First-principles data

Within optB88-vdW, the (010) surface of Nb2AsP (space group Imm2) (6.8 Å film) is found to have a density of states within about 0.2 eV of the Fermi level of 0.574 states/eV per atom. CaLi₂(100) (space group I4/mmm) (5.7 Å film) was studied in GGA-PBE, where its density of states within about 0.2 eV of the Fermi level equals 0.989 states/eV per atom. face-centered cubic ruthenium(111) (6.5 Å film) was studied in GGA-PBEsol, where its mean distance to the nearest neighbour equals 2.600 Å, its distance between the film's outermost nuclei equals 4.194 Å and its shortest distance between two atoms equals 2.600 Å. B2 cobalt aluminide (space group Pm3̄m) was studied in GGA-PBE, where its density of states within about 0.2 eV of the Fermi level equals 0.440 states/eV per atom and its mean Fermi velocity equals 3.130 10⁵ m/s. A neutral Pt-on-Fe antisite in FeCoPtNi (space group P4/mmm) (32-atom cell, from the pure elements) was studied in GGA-PBE, where its formation energy equals 0.4 eV. When CeTe (Fm-3m) is measured, the volume is 31.95 Å³/atom (diffraction). rock-salt cerium monotelluride was studied in GGA-PBEsol, where its volume equals 30 Å³/atom. A neutral Sb-on-Te antisite (3-fold site) in Sb2Te3 (space group R-3m) (35-atom cell) was studied in PBE+D3(BJ), where its mean outward shift of the defect site's first shell of neighbours equals -0.131 Å and its largest shift of a host atom equals 0.142 Å. Within PBE+D3(BJ), Hf_V in SbVS₄ (space group P6̄m2) (1 in 4) is found to have a lattice constant a of 3.402 Å, a lattice constant c of 11.86 Å, a mean distance from the doped site to its 6 nearest neighbours of 2.538 Å and a change in volume per atom of 2.953 %.